Simulation summary

[HSE06] CoSn in P2_1/m, monoclinic, using the AuSn cell parameters: calculated E_gap = 0.00 eV [lab value: unstrained CoSn (P6/mmm): band gap = 0 eV (metallic, no gap)]
[PBEsol+DMFT] MnReAl10 in Imm2, orthorhombic: largest persistent d-electron local moment in the paramagnet = 0.359 Bohr magnetons, maximum instantaneous local moment of a d shell = 2.002 Bohr magnetons, quasiparticle mass enhancement factor m*/mb = 1.186
[r2SCAN] La2Mn2O3Se2 in I4/mmm, tetragonal: V/N = 18.0 Å³/atom
[HSE06] NbZnIn2 in P4/mmm: bulk modulus B0 = 108 GPa